DFT-r2SCAN gives zinc-blende beryllium sulphide [F-43m] (biaxial ε∥ = -1.5%, (001) plane) a volume of 14.2 Å^3/atom. DFT-HSE06 gives Mg3ZnSe4 [Cmmm] a volume of 20.0 Å^3/atom. rMS-RPBEl gives BaMg2SeS2 [Immm] a volume of 24.9 Å^3/atom. r2SCAN+D3(BJ) predicts that Na2PdH6 [Fm-3m] (uniaxial strain ∥ [001]: +2%) has a volume of 10.4 Å^3/atom. DFT-PBEsol gives Al2Se5 [I4/m] (uniaxial strain ∥ [100]: +1%) a volume of 23.9 Å^3/atom. PET-MAD-S 1.6 (machine-learned potential) predicts that L21 NbRu2Al has a volume of 14.6 Å^3/atom. Experimentally, NbRu2Al (Fm-3m) has a volume of 14.43 Å³/atom (diffraction). DFT-r2SCAN gives ZnAl2SiP4 [I-42m] a volume of 19.7 Å^3/atom. r2SCAN+D3(BJ) gives Cs2Na2HgAs2 [R-3m] a volume of 37.2 Å^3/atom. PBEsol+D3 gives InAlPSb [Pmm2] (at 1.5 GPa) a volume of 25.8 Å^3/atom. OFR2 predicts that RhCu2Al4 [Cmmm] has a volume of 14.1 Å^3/atom. optB88-vdW gives Ba2CuS3 [Immm] a volume of 27.0 Å^3/atom. DFT-PBEsol predicts that Al4AsBi3 [Pmm2] has a volume of 29.4 Å^3/atom. rVV10 gives PtS2Cl6 [P-1] (pressurized to 2 GPa) a volume of 23.0 Å^3/atom. r2SCAN+rVV10 predicts that 2H-tin(IV) sulfide [P-3m1] has a volume of 23.0 Å^3/atom. DFT-PBEsol gives ZnLa2VO6 [R-3] a volume of 11.8 Å^3/atom. DFT-r2SCAN gives Ba2Ag5YSe5S [Cm] a volume of 25.5 Å^3/atom. DFT-r2SCAN gives NiPt [R-3m] a volume of 13.4 Å^3/atom. PET-OMat-S (machine-learned potential) gives MgLa2 [I4/mmm] a volume of 33.3 Å^3/atom. SevenNet-l3i5 (machine-learned potential) predicts that BaCaAuSb [F-43m] has a volume of 31.6 Å^3/atom. DFT (LDA) predicts that TiZrW2Si2 [I4mm] has a volume of 15.9 Å^3/atom. DFT-r2SCAN gives Nb2VCuAu [I4mm] a volume of 15.7 Å^3/atom. DFT-r2SCAN gives KNa3N4Cl2 [Cm] a volume of 18.4 Å^3/atom. mBEEF gives CaS2 (calcium disulfide) [C2/c] a volume of 23.2 Å^3/atom. DFT-HSE06 gives CoGe2 (cobalt digermanide) [Cmce] (biaxial ε∥ = +3%, (100) plane) a volume of 14.4 Å^3/atom. DFT-r2SCAN predicts that V3Ru2Ir [C2/m] has a volume of 13.5 Å^3/atom. r2SCAN+D3(BJ) gives BaCaSr4In2O2 [I4/mmm] a volume of 27.5 Å^3/atom. DFT-r2SCAN gives BaTaNbO6 [Cm] (uniaxial strain ∥ [001]: +0.75%) a volume of 15.8 Å^3/atom. PET-OMat-S+D3(BJ) (machine-learned potential) gives Li2HfCl6 (lithium hafnium chloride) [R-3] a volume of 22.0 Å^3/atom. DFT-HSE06 gives Cd4ZnSeTe4 [I-4m2] a volume of 32.7 Å^3/atom. optB88-vdW gives Li3Te2 [P4mm] a volume of 24.5 Å^3/atom. MACE-MPA-0 (machine-learned potential) gives SnSi5 [P3m1] (biaxial ε∥ = -1.5%, (0001) plane) a volume of 22.4 Å^3/atom. DFT-PBEsol gives Ti5Cu [P4/mmm] a volume of 15.7 Å^3/atom.